Ba₂H₃Br (P-3m1, no. 164) (sheared by +4.5% between the [11-20] and [1-100] axes) was studied in r²SCAN+D4, where its minimum optical phonon frequency ω_min at the Γ point (imaginary modes negative) equals 68.56 cm^-1, its average high-frequency dielectric constant equals 3.956 and its static refractive index n(0) averaged over directions equals 1.989.
CaSn₂Sb (P4/mmm, no. 123) (biaxial ε∥ = -4.5%, (001) plane) was studied in PET-OMat-S (machine-learned potential) (remark: without LO-TO splitting), where its highest-frequency Γ mode without LO–TO splitting equals 180 cm^-1.
Within MS-B86bl, In₂BC₂ (I4/mmm, no. 139) is found to have a D(E) averaged from about 0.2 eV below to about 0.2 eV above EF of 0.150 states/eV per atom.
Within HSE06 hybrid DFT, BeZn₄SSe₄ (R3m, no. 160) is found to have a mean atomic volume of 21.3 Å3/atom.
ZrSe₂Br₂ (C2/m, no. 12) was studied in evGW@r²SCAN, where its calculated smallest direct gap equals 2.896 eV.
Within r2SCAN meta-GGA, Rb₄Br₃I (Cmmm, no. 65) is found to have a crystal density of 3.357 g/cc, an average nearest-neighbor distance of 3.485 Å, a unit-cell parameter a of 9.974 Å, a lattice parameter b of 14.10 Å, a lattice parameter c of 4.983 Å and a ⟨dNN⟩ (Rb site, 6-fold coordination) of 3.526 Å.
Ta₂CN (P3m1, no. 156) was studied in r2SCAN meta-GGA, where its mean atomic volume equals 13.5 Å3/atom.
ScSeO (Cmce) was studied in r2SCAN meta-GGA, where its unit-cell parameter a equals 12.04 Å, its lattice parameter b equals 5.581 Å, its lattice parameter c equals 5.534 Å, its crystal density equals 4.999 g/cc, its average nearest-neighbor distance equals 2.189 Å and its average distance from Sc to its 4 nearest neighbors equals 2.162 Å.
Within r²SCAN+SOC, Ti₂MoAu (Ama2, no. 40) (remark: doubtful: the average over energy may be far from the value at the Fermi level itself, and can even change the other way) is found to have a D(E) averaged from about 0.2 eV below to about 0.2 eV above EF of 0.707 states/eV per atom.
LaGaSe₂ (P2₁, no. 4) (under an applied pressure of 2 GPa) was studied in PET-OMAD-S (machine-learned potential), where its mean atomic volume equals 23.3 Å3/atom.
Within HSE06 hybrid DFT, MgAl₂HfO₆ (R3, no. 146) is found to have a formation energy per atom of -3.16 eV/atom.
Within r²SCAN+D3(BJ), Li3TaO4 (I-42m) (on the lattice of Li3VO4) is found to have an average high-frequency dielectric constant of 3.063, a static refractive index n(0) averaged over directions of 1.750 and a refractive index difference ne − no of -0.014.
Au₄AgSn₃ (Pmm2, no. 25) (-1% uniaxial deformation along [001]) was studied in r2SCAN meta-GGA, where its mean atomic volume equals 22.2 Å3/atom.
Within HSE06 hybrid DFT, hexagonal FeGe (P6/mmm) is found to have a D(E) averaged from about 0.2 eV below to about 0.2 eV above EF of 0.301 states/eV per atom, an electron spin polarization in an energy window around EF of -6.15 % and a maximum local spin moment of 2.887 μ_B. In experiments on it, the ordered moment is 1.5 μB (B35-type hexagonal kagome (CoSn type), single crystal, for Fe, neutron scattering).
B₅N₃PAs (Imm2, no. 44) was studied in rev-vdW-DF2 (remark: doubtful: it includes the strain energy of another functional's geometry), where its formation energy per atom equals -0.38 eV/atom.
Within DD-RSH-CAM, Na2AcLuSe4 (P2/m) is found to have a calculated smallest direct gap of 3.416 eV.
Within DFT (PBEsol), Ge₃SnO₈ (P2/m, no. 10) is found to have a θD^el of 657.7 K.
La₂SSeH₂ (P-3m1, no. 164) was studied in HSE06 hybrid DFT, where its calculated bandgap equals 2.95 eV.
indium disilicate (Fd-3m, no. 227) was studied in DFT (PBEsol), where its static dielectric constant ε0 equals 19.3.
Within vdW-DF-C09, SrLaLiSSe₂ (Cmcm, no. 63) (remark: doubtful: it includes the strain energy of another functional's geometry) is found to have a formation energy per atom of -2.02 eV/atom.
LaPtNiGa (R3m, no. 160) was studied in DFT (PBEsol), where its θD^el equals 228.4 K.
Cd₂HgSeTe₂ (Cm, no. 8) was studied in TASK, where its calculated bandgap equals 1.09 eV.
Within DFT (PBEsol), Zr₄InAl (P-6m2, no. 187) is found to have a formation energy per atom of -0.33 eV/atom.
Within PET-MAD-S 1.6 (machine-learned potential), In6P3As2Sb (P3m1) is found to have a mean atomic volume of 28.0 Å3/atom.